PBEsol run on ZrSi2-type Ge2Hf, +3% uniaxial strain along [100] finished: mean atomic volume = 17.7 Å³ per atom; vs measured: unstrained Ge2Hf (Cmcm): volume 18.03 Å³/atom (diffraction)
r²SCAN run on Al2BaO6Ti (space group R-3, #148), R-3 order with 67% unlike pairs finished: mean atomic volume = 13.5 Å³ per atom
PBEsol run on Ti2Ru2In (space group P4/mbm) finished: mean atomic volume = 15.9 Å³ per atom
PBEsol run on lithium niobate-type MgO3Ti, -2% biaxial strain in the (0001) plane finished: mean atomic volume = 9.9 Å³ per atom; vs measured: unstrained MgO3Ti (R-3): volume 10.26 Å³/atom (diffraction)
rev-vdW-DF2 run on Cl7FGe2Hf (space group Cm, #8) finished: mean atomic volume = 25.6 Å³ per atom
PBEsol run on PdSrTl (space group P-62m, #189) finished: mean atomic volume = 24.6 Å³ per atom
r2SCAN+rVV10 run on ZrMo2O8 (space group P-3m1), at 6 GPa finished: mean atomic volume = 12.4 Å³ per atom; vs measured: ZrMo2O8 (C2/c) at ambient pressure: volume 13.00 Å³/atom (diffraction)
r²SCAN run on Ba2HgAs2 (space group Cmc21), -2.4% biaxial strain in the (001) plane finished: mean atomic volume = 32.2 Å³ per atom
PET-OMat-S (machine-learned potential) run on B2CoFe (space group Amm2, #38) finished: mean atomic volume = 7.9 Å³ per atom
PBEsol run on GeK2PbSnTe4 (space group Cm, #8) finished: mean atomic volume = 33.3 Å³ per atom
optB88-vdW run on PbPt6Ta (space group P4/mmm, #123) finished: mean atomic volume = 17.0 Å³ per atom
r²SCAN run on Al12MoNb2 (space group Cm, #8), -0.5% uniaxial strain along [010] finished: mean atomic volume = 16.4 Å³ per atom
r2SCAN+rVV10 run on beta-SSn, +0.8% uniaxial strain along [010] finished: mean atomic volume = 24.1 Å³ per atom; vs measured: unstrained SSn (Pnma): volume 24.31 Å³/atom (diffraction)
PBEsol run on ordered Ga2Te0.5Se2.5 (space group C2, #5) finished: mean atomic volume = 22.3 Å³ per atom
r²SCAN run on CrFeTa2 (space group Pm-3m, #221) finished: mean atomic volume = 14.4 Å³ per atom
MACE-MPA-0 (machine-learned potential) run on A15 IrNb3, +2.4% biaxial strain in the (111) plane finished: mean atomic volume = 17.8 Å³ per atom; vs measured: unstrained IrNb3 (Pm-3n): volume 16.89 Å³/atom (diffraction)
rVV10 run on C6H10N22O4 (space group P-1, #2), at 3 GPa finished: mean atomic volume = 8.7 Å³ per atom; vs measured: C6H10N22O4 (P-1) at ambient pressure: volume 10.11 Å³/atom (173 K, diffraction)
PBEsol run on As2Ba3S8 (space group P-3m1, #164), -1.5% biaxial strain in the (0001) plane finished: mean atomic volume = 25.0 Å³ per atom
rVV10 run on C2N2S2Se (space group Pnma, #62) finished: mean atomic volume = 19.1 Å³ per atom; vs measured: volume 20.39 Å³/atom (diffraction)
rev-vdW-DF2 run on Br2La2Sb (space group P-3m1, #164) finished: mean atomic volume = 34.6 Å³ per atom
SevenNet-0 (machine-learned potential) run on BeCu3O4 (space group P-43m, #215) finished: mean atomic volume = 10.3 Å³ per atom
MACE-MPA-0 (machine-learned potential) run on Ba2O6PrRu (space group I4/mmm, #139) finished: mean atomic volume = 16.0 Å³ per atom
r²SCAN run on AsCCr4Mn2 (space group P-3m1, #164) finished: mean atomic volume = 11.3 Å³ per atom
r2SCAN+D3(BJ) run on C2H8N2 (space group P21/c), at 2 GPa finished: mean atomic volume = 6.1 Å³ per atom; vs measured: C2H8N2 (P21/c) at ambient pressure: volume 6.70 Å³/atom (296 K, diffraction)
PBEsol run on Ti4Mn2Rh4Au2Al3Ga (space group Fmm2), +3% uniaxial strain along [010] finished: mean atomic volume = 14.1 Å³ per atom
HISS run on Cl6Hf2Li (space group P-31m, #162), at 1 GPa finished: mean atomic volume = 21.0 Å³ per atom
PBEsol run on SSe4TeZn6 (space group C222, #21) finished: mean atomic volume = 22.7 Å³ per atom
MACE-MPA-0 (machine-learned potential) run on Co2Ge2PdPt (space group Amm2, #38), at 4.5 GPa finished: mean atomic volume = 13.5 Å³ per atom
PBEsol run on Y3HfZn2Al6 (space group R3m) finished: mean atomic volume = 18.7 Å³ per atom
PBEsol run on CoPt4 (space group I4/mmm), no spin finished: mean atomic volume = 14.0 Å³ per atom
MACE-MPA-0 (machine-learned potential) run on MgMnSe2 (space group P4/mmm, #123), at 2.5 GPa (remark: not the ground state) finished: mean atomic volume = 19.8 Å³ per atom
PBEsol run on thortveitite-type As2Mg2O7, -1% uniaxial strain along [010] finished: mean atomic volume = 11.8 Å³ per atom; vs measured: unstrained As2Mg2O7 (C2/m): volume 11.77 Å³/atom (diffraction)